Crystal & Symmetry & System & Method & Calculated direct gap Eg^dir [eV] & expt. \\
\hline
beta-Ag2Te & P2_1/c, #14 & - & B3LYP & 0.43 & - \\
rock-salt CaO & Fm-3m, #225 & r²SCAN-relaxed geometry & G₀W₀@r2SCAN & 6.90 & smallest direct gap = 6.88 eV (NaCl type, single crystal, 2 K, direct gap at X point) \\
KO3V & Pbcm, #57 & - & PBE0 & 5.59 & band gap = 3.1 eV (powder, 295 K, diffuse reflectance) \\
BaHgSe2 & Pmc2_1, #26 & after r2SCAN+rVV10 structural relaxation & QSGW & 2.20 & band gap = 1.56 eV (optical diffuse reflectance spectroscopy) \\